First-principles data

When IrSnF6 (space group R-3) is calculated with DFT-PBEsol (remark: doubtful), the lattice parameter a is 5.278 Å and the ⟨d⟩ from the Sn site to its 6 NNs is 2.317 Å.
In experiments on Cr2FeS4 (C2/m), a = 12.84, b = 3.44, c = 5.94 Å (X-ray diffraction, on the paper's own axes). In experiments on Cr2FeS4 (zolenskyite, C2/m) at ambient pressure, the density is 4.09 g/cm³. When Cr2FeS4 (space group C2/m) (3 GPa) is calculated with DFT-r2SCAN, the lattice parameter a is 11.55 Å, the cell parameter along the b axis is 3.145 Å, the c-axis length is 5.656 Å, the theoretical density is 5.158 g cm⁻³, the mean distance to the closest neighbouring atom is 2.232 Å and the shortest Fe nearest-neighbour distance is 2.239 Å.
When B19 PtNb is calculated with DFT-r2SCAN, the lattice parameter a is 4.625 Å, the cell parameter along the b axis is 2.788 Å, the c-axis length is 5.034 Å, the theoretical density is 14.74 g cm⁻³ and the mean distance to the closest neighbouring atom is 2.788 Å.
Experimentally, MoV2O8 (Cmm2) has a = 3.62, b = 19.4, c = 4.13 Å (diffraction, on the paper's own axes). When MoV2O8 (space group Cmm2) (uniaxial [010] strain of -1.5%) is calculated with DFT-r2SCAN, the lattice parameter a is 3.659 Å, the cell parameter along the b axis is 18.86 Å, the theoretical density is 3.736 g cm⁻³, the mean distance to the closest neighbouring atom is 1.718 Å, the shortest Mo nearest-neighbour distance is 1.689 Å and the maximum distance from Mo to its first-shell neighbors is 1.890 Å.
We ran DFT-r2SCAN on WV2O8 (space group Cm) and found that its lattice parameter a is 18.97 Å, its cell parameter along the b axis is 3.664 Å, its theoretical density is 4.813 g cm⁻³, its mean distance to the closest neighbouring atom is 1.726 Å and its lattice parameter β (conventional cell) is 90.12 deg.
When LaPtSbO6 (space group P312) is calculated with DFT-r2SCAN, the lattice parameter a is 5.273 Å, the c-axis length is 5.214 Å, the theoretical density is 7.296 g cm⁻³, the mean distance to the closest neighbouring atom is 2.050 Å, the shortest O nearest-neighbour distance is 1.998 Å and the maximum distance from O to its first-shell neighbors is 2.016 Å.
When ZnCdBeS3 (space group Cm) is calculated with DFT-HSE06, the lattice parameter a is 6.566 Å, the cell parameter along the b axis is 3.791 Å, the c-axis length is 9.503 Å, the theoretical density is 3.974 g cm⁻³, the mean distance to the closest neighbouring atom is 2.254 Å and the mean Zn–neighbor distance (4 nearest neighbors) is 2.333 Å.
When Cd5ZnMgTe7 (space group Cm) (1 GPa) is calculated with DFT-HSE06, the lattice parameter a is 32.53 Å, the cell parameter along the b axis is 4.552 Å, the c-axis length is 6.432 Å, the theoretical density is 5.496 g cm⁻³, the mean distance to the closest neighbouring atom is 2.756 Å and the shortest Cd nearest-neighbour distance is 2.810 Å.
We ran DFT-HSE06 on MnCa2O3 (space group Immm) and found that its lattice parameter a is 3.295 Å, its cell parameter along the b axis is 4.710 Å, its c-axis length is 9.873 Å, its theoretical density is 3.969 g cm⁻³ and its mean distance to the closest neighbouring atom is 2.291 Å.
When MgLaY (space group I4mm) is calculated with DFT-r2SCAN, the lattice parameter a is 3.849 Å, the c-axis length is 12.86 Å, the theoretical density is 4.395 g cm⁻³ and the mean distance to the closest neighbouring atom is 3.340 Å.
We ran DFT-r2SCAN on AgSbS (space group C2/m) (at 6 GPa) and found that its lattice parameter a is 7.002 Å, its cell parameter along the b axis is 4.341 Å, its c-axis length is 8.482 Å, its theoretical density is 6.742 g cm⁻³, its mean distance to the closest neighbouring atom is 2.484 Å and its shortest Sb nearest-neighbour distance is 2.484 Å.
When Lu3CuO6 (space group P-1) is calculated with DFT-HSE06, the lattice parameter a is 3.473 Å, the cell parameter along the b axis is 5.319 Å, the c-axis length is 6.804 Å, the theoretical density is 9.252 g cm⁻³, the mean distance to the closest neighbouring atom is 2.006 Å and the shortest O nearest-neighbour distance is 1.824 Å.
We ran DFT-r2SCAN on AlGaInP3 (space group P3m1) and found that its lattice parameter a is 3.961 Å, its c-axis length is 9.751 Å, its theoretical density is 3.815 g cm⁻³ and its mean distance to the closest neighbouring atom is 2.390 Å.
We ran DFT-HSE06 on AlInPAs (space group Cc) and found that its lattice parameter a is 8.186 Å, its cell parameter along the b axis is 8.186 Å, its c-axis length is 7.047 Å, its theoretical density is 4.263 g cm⁻³, its mean distance to the closest neighbouring atom is 2.443 Å and its lattice parameter β (conventional cell) is 125.2 deg.
We ran DFT-HSE06 on TlBa2RbI6 (space group R3) and found that its lattice parameter a is 8.994 Å, its c-axis length is 23.36 Å, its theoretical density is 4.037 g cm⁻³, its mean distance to the closest neighbouring atom is 3.474 Å and its mean Ba–neighbor distance (6 nearest neighbors) is 3.458 Å.
We ran DFT-r2SCAN on ordered Ge0.25Si0.75 (space group Cc) (uniaxial [100] strain of -3%) and found that its lattice parameter a is 9.208 Å, its cell parameter along the b axis is 6.752 Å, its c-axis length is 6.640 Å, its theoretical density is 3.504 g cm⁻³, its mean distance to the closest neighbouring atom is 2.342 Å and its shortest Si nearest-neighbour distance is 2.316 Å.